Calculated properties

- YZrIr$_{4}$ (F$\bar{4}$3m): r2SCAN meta-GGA rigidity modulus 112 GPa, E 290 GPa, Poisson ratio 0.30, theoretical density 15.2 g/cm^3, B 238 GPa, elastic anisotropy index Aᵁ 0.25
- zircon-type erbium orthovanadate: r2SCAN meta-GGA rigidity modulus 57.5 GPa, E 153 GPa, Poisson ratio 0.33, theoretical density 6.03 g/cm^3, B 148 GPa, elastic anisotropy index Aᵁ 2.2 [experiment: bulk modulus = 134 GPa (single crystal, single-crystal XRD in helium)]